Q: What does r2SCAN give for Li2MgSiS4 (No. 31)?
A: The mass density is 2.00 g/cm³, the formation energy with respect to competing phases is -4 meV/atom and the cohesive energy (E_coh) is 4.01 eV per atom.

Q: What does r2SCAN give for VMoB2 (Amm2)?
A: The ΔEf is -0.7 eV per atom.

Q: What does r2SCAN give for AlP2 (No. 205)?
A: The mass density is 2.80 g/cm³, the formation energy with respect to competing phases is 235 meV/atom, the cohesive energy (E_coh) is 3.72 eV per atom and the D(EF) is 0.46 per eV per atom.

Task: estimate the r²SCAN with spin-orbit coupling result for La2IrAs (I41/amd).
Answer: signed inversion gap at the r2SCAN level (positive if normal, negative if inverted) 0.68 eV

Q: What does an independent-particle absorption spectrum (r²SCAN+rVV10, shifted to HSE06's gap) give for ThTeSe (No. 62)?
A: The photon energy at α = 1 × 10⁴ cm⁻¹ is 1.59 eV, the IPA optical dielectric constant is 11.23, the spread of the absorption onset energy E_onset between polarisations is 0.09 eV and the computed absorption onset offset E_onset − Eg is 1.06 eV.

Task: estimate the r2SCAN result for Zn5Ga (No. 65).
Answer: ΔEf 0.0 eV per atom

Task: estimate the r2SCAN result for CuSbSe2 (copper antimony diselenide) (No. 62).
Answer: electron band mass 0.19 m_e

Q: What does isotropic Eliashberg theory in r²SCAN give for LuRh3B2 (No. 191)?
A: The isotropic Eliashberg Tc (r2SCAN) is 5.7 K.

Task: estimate the PBEsol result for Hf3Mo2ReGe3 (No. 38).
Answer: magnetization M 0.0 Bohr magnetons per atom

Q: What does r2SCAN give for Li2Pt3Al6 (No. 164)?
A: The width of the transparency window above the lowest plasmon is 0.00 eV, the hyperbolic bandwidth is 0.00 eV, the CIELAB chroma C*ab is 73, the CIE L* is 89, the a* (CIE 1976 L*a*b*) is -7 and the b* is 73.

Q: What does r2SCAN give for Sr2BiTaO6 (No. 4)?
A: The electron band mass is 1.39 m_e.

Task: estimate the r²SCAN+rVV10 result for Y4Ni2RuI2 (P-3m1).
Answer: current spin polarisation (positive for majority spin) 0.0 %, rms Fermi velocity 2.59 10⁵ m/s, ħω_p (minimum over directions) 1.33 eV, ρ × λ 26.8 10⁻¹⁶ Ω m², resistivity × electron MFP, best axis 20.9 10⁻¹⁶ Ω m² and highest ρλ among the transport axes 62.3 10⁻¹⁶ Ω m²

Q: What does r2SCAN give for LiCu2NbS4 (No. 111) (temperature: 300)?
A: The maximum directional lattice thermal conductivity at room temperature from the Boltzmann transport equation with r2SCAN is 6.22 W m-1 K-1, the r2SCAN-BTE orientationally averaged lattice thermal conductivity at room temperature in the isotopically pure limit is 4.84 W m-1 K-1, the four-phonon (4ph) share of scattering among the phonons responsible for heat transport at room temperature from the Peierls–Boltzmann equation in r2SCAN is 11 % and the phonon mean free path at 50% cumulative lattice thermal conductivity at room temperature (BTE, r2SCAN) is 43.8 nm.

Task: estimate the r2SCAN result for Li2BaAs2 (I4/mmm).
Answer: magnetization M 0.0 Bohr magnetons per atom

Q: What does rev-vdW-DF2 give for GeCl2 (germanium(II) chloride) (No. 62)?
A: The atomic volume is 25 A^3/atom.

Task: estimate the HSE06 result for Li2VO2N (No. 15).
Answer: computed smallest direct band-gap energy Eg,dir 2.77 eV

Task: estimate the r²SCAN+rVV10 result for Y6PtI10 (No. 2).
Answer: computed Kane energy EP of the lowest direct interband transition 0.11 eV

Q: What does r²SCAN+rVV10 give for NaCaIBr2 (No. 63)?
A: The atomic volume is 31 A^3/atom.

Task: estimate the r²SCAN+rVV10 result for TaSi2 (I4/mmm).
Answer: solar absorptivity of a planar surface 47 %, plasmonic quality factor −ε1/ε2 at 633 nm 0.00, reflectivity R(λ = 633 nm) 48 %, visible light transmission (VLT) at 10 nm film thickness 23 %, difference in reflectivity between polarization directions at a wavelength of 633 nm 11 points and ratio of the second-largest to the largest principal plasma energy 1

Task: estimate the r2SCAN result for Hg2GeS4 (No. 31).
Answer: magnetization M 0.0 Bohr magnetons per atom

Task: estimate the r2SCAN result for SrAuSi3 (No. 107).
Answer: magnetization M 0.0 Bohr magnetons per atom

Task: estimate the r²SCAN+rVV10 result for V2O5 (vanadia) (No. 62).
Answer: atomic volume 10 A^3/atom
In the lab, V2O5 (Pmmn) shows a volume of 12.80 Å³/atom (292 K, diffraction).

Task: estimate the PBEsol result for CsCl-type LuPd (wavelength: 633, thickness: 10).
Answer: average 700–1350 nm optical absorption per particle volume for a small spherical nanoparticle in water 5.6 μm² per μm³ and average interband ε2 from 800 to 2500 nm 7.9

Task: estimate the r²SCAN+rVV10 result for BaIn4I6 (No. 139).
Answer: mass density 5.17 g/cm³, formation energy with respect to competing phases 56 meV/atom and cohesive energy (E_coh) 2.85 eV per atom